DFT results

Compound	Space group	Case	experimental value	Functional	Remark	Result
monoclinic Ni3Pd5Te	C2/m, No. 12	-	-	r2SCAN	the magnetic order is undecided	magnetic moment 0.30 μB/atom
B1 tantalum(IV) carbide	-	-	formation enthalpy = -35 kcal/mol (298 K)	r2SCAN	-	formation energy -0.69 eV/atom
orthorhombic Cr5B4	Immm, No. 71	-	-	r2SCAN	-	density 6.40 g/cm³; energy above competing phases 48 meV/atom; cohesive energy 5.02 eV/atom; states at Fermi level 0.55 per eV per atom
triclinic Cu9Ta10F60	P-1, No. 2	-	-	r2SCAN+U	-	volume 14.2 Å³/atom
tetragonal Th2COTe	I-4m2, No. 119	-	-	HSE06 with spin-orbit coupling	-	band gap with spin-orbit coupling in HSE06 1.48 eV; spin splitting at the valence edge in HSE06 126 meV; linear coefficient of the valence edge's spin splitting in HSE06 0.63 eV Å; share of Rashba's pattern in the valence edge's spins in HSE06 0.00 %; share of the valence edge's spins on one axis in HSE06 70 %; overall share of the valence edge's spins on one axis in HSE06 35 %
monoclinic K2Ba3Fe8Co2As10	C2/m, No. 12	element: As	-	r2SCAN	-	field gradient Vzz at As 2.62 10²¹ V/m²; asymmetry η of the gradient at As 0.56; quadrupole coupling of ⁷⁵As 19.7 MHz; quadrupole resonance frequency of ⁷⁵As 10.3 MHz
Fe2AlB2	Cmmm	(101) surface	-	r2SCAN	-	work function 4.85 eV
tetragonal ZrFe3Co8Al4	I4/mmm, No. 139	-	-	r2SCAN	-	largest atomic moment 3.00 μB; magnetisation 0.98 T; size of the spin polarisation at Fermi level 96 %; lead of parallel spins over the best other order 121 meV per magnetic atom
monoclinic NaCaY2Mn2Zr2O12	Cc, No. 9	-	-	r2SCAN	-	volume 11.8 Å³/atom
tetragonal TiMoPt2	P4/nmm, No. 129	-	-	r2SCAN	-	density 14.31 g/cm³; energy above competing phases 105 meV/atom; cohesive energy 6.05 eV/atom; states at Fermi level 0.85 per eV per atom
hexagonal lanthanum manganese oxide	P63cm, No. 185	-	LaMnO3 (Pnma): volume = 12.12 Å³/atom (diffraction)	r2SCAN+U	-	volume 14.3 Å³/atom
tetragonal AgAlSiS4	I-4, No. 82	-	-	HSE06	-	theoretical least direct gap 4.26 eV
trigonal Tl2PoTe3	P-3m1, No. 164	-	-	r2SCAN+rVV10	-	volume 34.4 Å³/atom
Ni2O3	Fdd2	double counting: following, bands: r2scan, kelvin: 600	-	r2SCAN+DMFT at 600 K	-	share of one kind of magnetic ion in the states at the poorer edge of the gap by DMFT 57 %
monoclinic copper disulphide	P2/m, No. 10	(100) surface	-	r2SCAN+rVV10	-	surface energy 0.40 J/m2
hexagonal Mn3N	P-6m2, No. 187	-	-	PBEsol	-	density 8.18 g/cm³; energy above competing phases 87 meV/atom; states at Fermi level 0.80 per eV per atom
orthorhombic BiAlSe2F4	Cmme, No. 67	-	-	r2SCAN+rVV10	-	theoretical band gap 0.00 eV
tetragonal LuFe4P2	P42/mnm, No. 136	-	-	r2SCAN	-	largest atomic moment 2.65 μB; magnetisation 1.26 T; size of the spin polarisation at Fermi level 59 %; lead of parallel spins over the best other order 42 meV per magnetic atom
tetragonal TiSeF8	P-421c, No. 114	-	-	r2SCAN+rVV10	-	formation energy -2.75 eV/atom
triclinic Ni2O(SO4)2·9H2O	P1, No. 1	-	-	HSE06+D3	-	theoretical least direct gap 3.13 eV; density 2.38 g/cm³
tetragonal Bi2SnTe5	P4/mmm, No. 123	-	-	r2SCAN+rVV10	-	density 7.76 g/cm³; energy above competing phases 176 meV/atom; cohesive energy 2.70 eV/atom; states at Fermi level 0.48 per eV per atom
trigonal Fe7Ir2	P-3m1, No. 164	-	-	r2SCAN	-	shear modulus 86 GPa; Young's modulus 227 GPa
monoclinic BaSrLaSc2AlO8	Pc, No. 7	-	-	r2SCAN	-	formation energy -3.53 eV/atom
triclinic BeAl2TeSe3	P1, No. 1	-	-	AFQMC on cohesion (against r2SCAN+rVV10)	-	correction by AFQMC to the cohesive energy -0.10 eV per atom
triclinic La3CuO5	P-1, No. 2	-	-	r2SCAN+rVV10	-	formation energy -3.17 eV/atom
orthorhombic BeCN2	Cmc21, No. 36	-	-	r2SCAN	-	shear modulus 100 GPa; Young's modulus 256 GPa
cubic MnZr2S4	Fd-3m, No. 227	-	-	r2SCAN	-	shear modulus 24 GPa; Young's modulus 65 GPa
orthorhombic Cd2Zn5Fe2S10	Pma2, No. 28	-	-	r2SCAN+rVV10	-	bulk modulus 60 GPa
hexagonal Hf2Mn3Si	P63/mmc, No. 194	(11-21) surface	-	r2SCAN	-	surface energy 2.20 J/m2
AlB	P-3m1	-	-	r2SCAN	-	volume 10.5 Å³/atom
monoclinic Sr2C3	C2/m, No. 12	-	-	HSE06	-	theoretical band gap 1.63 eV
forsterite (dimagnesium silicate)	-	(121) surface	-	r2SCAN	-	surface energy 1.53 J/m2